Formula	Symmetry	Theory	Calculated band gap [eV]	measured
rhombohedral barium zinc oxide BaZn3O4	R-3m	r2SCAN+rVV10	1.94	-
Sn2GeO6	P21/c	HSE06	2.90	-
Fr2O	Fd-3m	HSE06	1.74	-
realgar (As4S4)	P21/c	optB86b-vdW	1.40	band gap = 2.4 eV (α-realgar)
CdSc4Hf(AsO4)6	Cm	r²SCAN	4.09	-
cubic magnesium cobalt oxide Mg7Co2O9	Fm-3m	HSE06	4.31	-
monoclinic magnesium hafnium titanium nitride Mg2HfTiN4	C2/c	r2SCAN+rVV10	1.00	-
orthorhombic cesium strontium bromide CsSrBr3	Pnma	HSE06	5.75	-
triclinic vanadium tungsten molybdenum oxide V4W3MoO22	P1	r2SCAN+rVV10	1.50	-
monoclinic CaO9Si4	C2	HSE06	6.73	-
rhombohedral bismuth indium telluride Bi3InTe6	R3m	r2SCAN+rVV10	0.29	-
InGaN2	P-4m2	HSE06	1.17	In0.5Ga0.5N (alloy, wurtzite, P63mc): band gap = 1.75 eV (film, 295 K, optical absorption)
monoclinic GaMgN4SbZn	Pc	HSE06	2.52	-
tetragonal Ba2O3	I41/amd	HSEsol	3.40	-
Ac3VO7	P63	HSE06	4.25	-
triclinic Bi12HfO36Sc10Sr	P1	r2SCANh	3.47	-
Cs2LiAlTe2Br2	P2/c	HSE06	2.77	-
trigonal SiCH2	P3m1	DD-r2SCANH	6.17	-
monoclinic O7P2RuZn	P21/c	HSE06	3.47	-
tetragonal potassium sodium barium oxide K4Na14Ba9O18	P4mm	r2SCAN+rVV10	2.14	-
orthorhombic Cs2CuSbSe4	Fddd	HSE06	1.75	-
orthorhombic titanium rhenium oxide Ti3ReO	Cmcm	r²SCAN	0.00	-
ThPa3NbV4Si3O28	P1	HSE06	4.18	-
BeGa2SiN4	Pc	an optimally tuned hybrid with spin-orbit coupling	5.61	-
MgSc2Si2O8	P21/c	HSE06	6.57	-
Mg2HfTe4	Cmmm	HSE06	0.67	-
monoclinic manganese titanium fluoride MnTiF8	C2/m	HSE06	3.66	-
monoclinic bismuth hafnium tin oxide Bi2Hf35Sn11O96	P2	HSE06	1.84	-
triclinic As6O25Si5	P-1	DD-r2SCANH with spin-orbit coupling	6.99	-
tetragonal Ac2O2Te	I4/mmm	HSE06	2.96	-
orthorhombic niobium vanadium oxide NbVO5	Pnma	DD-r2SCANH with spin-orbit coupling	4.42	-
rhombohedral potassium hafnium nitride KHf3N4	R-3m	r²SCAN	0.00	-